Calculations on NaCa3Nb4N8 (R-3m) with r2SCAN yield a compression modulus of 194 GPa.
With r2SCAN, we obtain for Os3RuSi4 (No. 229) a compression modulus of 310 GPa.
Calculations on CuCo4Nb3Ti2Ge5 (No. 119) with r2SCAN yield a compression modulus of 175 GPa.
With r2SCAN+rVV10, we obtain for β-As2Te3 a compression modulus of 34 GPa. As measured, it has a bulk modulus of 37 GPa (295 K, synchrotron powder XRD in a diamond anvil cell).
With r2SCAN, we obtain for SnRuMn (No. 129) a compression modulus of 91 GPa.
With r2SCAN, we obtain for Sn2Ag2Si3P6 (No. 121) a compression modulus of 61 GPa.
With r2SCAN, we obtain for Cr3Re2C4 (R3m) a compression modulus of 372 GPa.
With r2SCAN, we obtain for WYBaRbO6 (No. 216) a compression modulus of 146 GPa.
Calculations on AcCd2Zn2 (I4/mmm) with r2SCAN yield a compression modulus of 62 GPa.
Calculations on LiVRuSi (P4/nmm) with r2SCAN yield a compression modulus of 123 GPa.
With r2SCAN+rVV10, we obtain for As2SeS2 (No. 15) a compression modulus of 18 GPa.
Calculations on Ni2MgO4 (No. 91) with r2SCAN+U yield a compression modulus of 181 GPa.
Calculations on Pt3Hf4SnS16 (R-3m) with r2SCAN+rVV10 yield a compression modulus of 41 GPa.
Calculations on MgZn3Se4 (I-42m) with r2SCAN+rVV10 yield a compression modulus of 63 GPa.
With PBEsol, we obtain for VNb4O5 (No. 123) a compression modulus of 263 GPa.
With r2SCAN, we obtain for TiMnN2 (No. 13) a compression modulus of 194 GPa.